First-principles data

Al₄BaO₇ in C2/c by GGA-PBEsol -> electron effective mass 0.41 m₀
CaCdO₆SeZn in R3 by DFT-LDA -> electron effective mass 0.31 m₀
Te2Se in P63mc by r²SCAN+rVV10 -> electron effective mass 0.12 m₀
anorpiment (As₂S₃), at 0.5 GPa by rev-vdW-DF2 -> electron effective mass 0.58 m₀
Ga₃Ge₂O₁₄Sr₃Ta in P321, +3% biaxial strain in the (0001) plane, other dimensions held by TM -> electron effective mass 0.39 m₀
BeCuGaSe₃ in Cc, +1% biaxial strain in the (001) plane, other dimensions held by r²SCAN -> electron effective mass 0.15 m₀
Bi₂O₂Se in I4/mmm, -0.75% uniaxial strain along [100] by HSE -> electron effective mass 0.19 m₀ [observed: unstrained Bi2O2Se (I4/mmm): electron mass = 0.37 m_e (along c)]
C₆Si₅Sn in R3, -1% uniaxial strain along [0001] by r²SCAN+rVV10 -> electron effective mass 0.38 m₀
Ca₂N₄SrW in Pmn2₁ by TASK -> electron effective mass 1.27 m₀
CaN₆ in Fddd, -3.6% biaxial strain in the (100) plane by LMBJ -> electron effective mass 1.06 m₀
BiO₆Pb₂Ta in C2/m, -2% biaxial strain in the (100) plane by rev-vdW-DF2 -> electron effective mass 0.47 m₀
Mo4SSe6Te in Cm by TASK -> electron effective mass 0.66 m₀
Hf2Ag2ZnF14 in C2/m, at 2.5 GPa by GGA-PBEsol -> electron effective mass 1.45 m₀
Al₅AsGa₂P₆ in R3m by r²SCAN -> electron effective mass 0.34 m₀
CaO₆PbTe in P312, on the lattice of SrPbTeO6 by HSE -> electron effective mass 0.41 m₀
C₄H₄O₂ in P2₁ by HSE06+D3 -> electron effective mass 1.77 m₀
Bi₂O₆U in P-3m1, +2% biaxial strain in the (0001) plane by GGA-PBEsol (remark: doubtful) -> electron effective mass 4.46 m₀
Cd₃Mg₃S₄Se₂ in P3m1, +3% biaxial strain in the (0001) plane, other dimensions held by GAM -> electron effective mass 0.19 m₀
As₂C₂F₁₂N₂Te₄ in P2₁/c, at 8 GPa by r²SCAN+D3(BJ) -> electron effective mass 0.67 m₀
2H-LiS₂Ta, -0.5% uniaxial strain along [1-100] by GGA-PBEsol (remark: doubtful) -> electron effective mass 0.46 m₀
kyanite (Al₂O₅Si) by r²SCAN -> electron effective mass 0.42 m₀
Al₂Cu₄InS₄ScSe₄ in C2, -1% biaxial strain in the (100) plane by GGA-PBEsol -> electron effective mass 0.16 m₀
post-perovskite MgGeO3 in Cmcm, +1% biaxial strain in the (001) plane, other dimensions held by r²SCAN -> electron effective mass 0.30 m₀
Ag₃AuCd₂Ge₂S₄Se₄ in C2 by r²SCAN -> electron effective mass 0.19 m₀